First-principles data

crystal; symmetry; theory; result; observed
B4C; Cm, No. 8; DD-RSH-CAM; calculated energy by which the lowest direct gap exceeds the band gap with the DD-RSH-CAM functional 0.33 eV; -
bismutocolumbite (BiNbO4); -; r²SCANh; calculated VBM–CBM gap 4.3 eV; band gap 3.08 eV (powder, diffuse reflectance)